First-principles data

| compound | symmetry | case | measured | functional | remark | result |
|---|---|---|---|---|---|---|
| intermetallic Mo6PtNi2 | P-3m1 | - | - | PET-OMat-S (machine-learned potential) | without LO-TO splitting | top optical phonon 242 cm-1 |
| intermetallic TiPt8 | I4/mmm | -0.5% uniaxial strain along [001] | - | PET-OMat-S (machine-learned potential) | - | energy relative to the unstrained cell 0.144 meV/atom; uniaxial stress, positive in tension -0.612 GPa |
| double perovskite strontium copper tungstate | - | +1.5% biaxial strain in the (100) plane | - | DFT (LDA) | - | computed band gap 0.00 eV |
| indium(I) selenide (In2Se) | C2/m | - | - | PET-OMAD-S (machine-learned potential) | - | volume 26.1 Å³/atom |
| CoPtNiGa | P4/nmm | - | - | DFT-PBEsol | - | density of states within about 0.2 eV of the Fermi level 0.954 states/eV per atom; spin polarisation near the Fermi level -60.49 %; largest spin moment on one atom 1.199 μB |
| intermetallic Pd4Ni | R-3m | no spin | - | DFT-PBEsol | - | density of states within about 0.4 eV of the Fermi level 1.919 states/eV per atom; energy relative to the ferromagnetic start 92.92 meV per Ni atom |
| barium titanate (BaTiO3) | Amm2 | +5.4% shear strain between [001] and [010] | - | DFT-PBEsol | doubtful | hole mass (harmonic mean over directions) 1.206 m_e |
| potassium lithium niobium oxide K3Li2Nb5O15 | P4/mbm | +3% biaxial strain in the (110) plane | - | hybrid DFT (HSE06) | - | strain normal to the (110) plane -1.512 % |
| intermetallic Hf2TaNbCr8 | P-4m2 | - | - | DFT-PBEsol | - | energy of formation -0.11 eV/atom |
| zinc aluminum bismuth oxide Zn2AlBiO6 | R3 | - | - | MACE-MPA-0 (machine-learned potential) | - | bulk modulus 174 GPa |
| hexagonal close-packed ruthenium | - | - | volume = 13.55 Å³/atom (diffraction) | SCAN+rVV10 | - | volume 13.3 Å³/atom |
| intermetallic Nb2Co3Al3 | P4mm | - | - | DFT (LDA) | - | density of states within about 0.2 eV of the Fermi level 0.719 states/eV per atom |
| lead silver tin sulfide PbAg2SnS4 | I222 | started as I222 (form 1) | - | DFT-PBEsol | doubtful: the gap is so narrow that the bands may be crossed or inverted | computed band gap 0.12 eV |
| barium hafnium selenide BaHfSe3 | P6_3/mmc | - | - | HSE12s | - | computed band gap 0.25 eV |
| Sr2Mg2ZnAu3Ga4 | Cm | - | - | DFT (r2SCAN) | - | lattice constant a 16.79 Å; lattice constant b 4.434 Å; lattice constant c 7.691 Å; density 7.560 g/cm³; mean distance to the nearest neighbour 2.751 Å; β of the conventional cell 117.3 ° |
| CGeSi | P-3m1 | - | - | DFT-PBEsol | - | energy of formation 1.23 eV/atom |
| In3GaTeSe3 | R3m | -2.4% uniaxial strain along [11-20], other dimensions held | - | r²SCAN+D3(BJ) | - | energy relative to the unstrained cell 4.147 meV/atom; uniaxial stress, positive in tension -1.847 GPa |
| magnesium manganese selenide Mg2MnSe3 | Imm2 | spins parallel | - | DFT (r2SCAN) | - | net moment 0.83 μB/atom |
| intermetallic ZnSnBi2 | Fm-3m | - | - | DFT-PBEsol | - | density of states within about 0.2 eV of the Fermi level 0.607 states/eV per atom; mean Fermi velocity 8.534 10⁵ m/s |
| LiNbO3-type ZnSnO3 | R3c | +1.5% biaxial strain in the (11-20) plane | - | hybrid DFT (HSE06) | - | mean electron mass 0.23 m_e |
| CSe2 | P42/mnm | at 1.5 GPa | - | rVV10 | - | computed band gap 1.43 eV |
| GaAl7P2As6 | Pm | +1% biaxial strain in the (100) plane | - | DFT (LDA) | - | hole mass (harmonic mean over directions) 0.245 m_e |
| intermetallic MgNbFeAl | F-43m | - | - | DFT-PBEsol | - | Poisson's ratio (Hill average) 0.312; longitudinal speed of sound in a polycrystal 6.355 km/s; transverse speed of sound in a polycrystal 3.321 km/s; elastic Debye temperature 456.0 K |
| C20H28Br2O4 | P2_1/c | at 4 GPa | - | r²SCAN+D3(BJ) | doubtful | mean electron mass 5.26 m_e |